DFT results

compound & space group & case & functional & remark & result & experimental value \\
\hline
B2 CoFe & - & - & PBE & doubtful & density of states within about 0.2 eV of the Fermi energy 0.719 states/eV per atom; spin polarization near the Fermi level -61.63 % & - \\
SnTe & No. 225 & lattice parameters set to GeTe values & LDA & doubtful & density of states within about 0.2 eV of the Fermi energy 0.126 states/eV per atom & - \\
TaMoS2Te2 & No. 156 & under biaxial strain of +2.4% in the (0001) plane, other dimensions fixed & PBE+D3(BJ) & - & density of states within about 0.2 eV of the Fermi energy 0.550 states/eV per atom; E(ε) − E(0) 13.58 meV atom⁻¹; average of the two in-plane principal stresses (tension taken as positive) 4.395 GPa & - \\
TiNbSiGe & Pmmm & - & PBE & - & density of states within about 0.2 eV of the Fermi energy 0.558 states/eV per atom & - \\
BaAl4 & No. 139 & under 1 GPa & r2SCAN & - & density of states within about 0.2 eV of the Fermi energy 0.250 states/eV per atom; melting point 1413 K & BaAl4 (I4/mmm) at ambient pressure: melting point = 1370 K \\
GaAl7 & Cmmm & -3% uniaxial strain along [010] & PBEsol & - & density of states within about 0.2 eV of the Fermi energy 0.409 states/eV per atom & - \\
MnTe & No. 194 & biaxially strained by +1.2% in the (0001) plane & LDA & - & density of states within about 0.2 eV of the Fermi energy 1.171 states/eV per atom; average vF 2.403 10⁵ m/s; spin polarization near the Fermi level -24.51 %; highest spin magnetic moment among all atomic sites 1.745 Bohr magnetons; E(ε) − E(0) 2.177 meV atom⁻¹; average of the two in-plane principal stresses (tension taken as positive) 1.864 GPa & unstrained MnTe (NiAs type, P63/mmc): ordered moment = 5 μB (for Mn) \\
α-Ta & - & - & optB88-vdW & - & density of states within about 0.2 eV of the Fermi energy 1.387 states/eV per atom; average vF 5.850 10⁵ m/s & - \\
CuBi2S4 & - & 2D sheet & LDA & - & density of states within about 0.2 eV of the Fermi energy 0.536 states/eV per atom & - \\
Ag2Te & Cmce & - & PBEsol & - & density of states within about 0.2 eV of the Fermi energy 0.115 states/eV per atom & - \\
CoNi2Si & No. 225 & - & PBEsol & - & density of states within about 0.2 eV of the Fermi energy 1.245 states/eV per atom; average vF 2.169 10⁵ m/s; spin polarization near the Fermi level -52.94 %; highest spin magnetic moment among all atomic sites 1.048 Bohr magnetons & - \\
rocksalt ZrN & - & - & TPSS & - & density of states within about 0.2 eV of the Fermi energy 0.333 states/eV per atom; average vF 10.20 10⁵ m/s; polycrystalline shear modulus in the Voigt-Reuss-Hill approximation 154.7 GPa; Hill-averaged Young's modulus 386.8 GPa; elastic stiffness constant C11 563.2 GPa; elastic stiffness constant C12 105.8 GPa & shear modulus = 153 GPa (rock salt, average shear modulus), Young's modulus = 500 GPa (cubic), C11 = 471 GPa (rock salt), C12 = 88 GPa (295 K, neutron scattering) \\
InH2F & No. 123 & - & WC & - & density of states within about 0.2 eV of the Fermi energy 0.072 states/eV per atom & - \\
NbCo2 & Fd-3m & - & RPBE & - & density of states within about 0.2 eV of the Fermi energy 1.551 states/eV per atom & - \\
Pd3Bi2S2 & R-3m & +3.6% shear strain between [0001] and [1-100] & PBE & - & density of states within about 0.2 eV of the Fermi energy 0.446 states/eV per atom & - \\
Ag2CuIn & No. 187 & under 4 GPa & PBEsol & doubtful & density of states within about 0.2 eV of the Fermi energy 0.226 states/eV per atom & - \\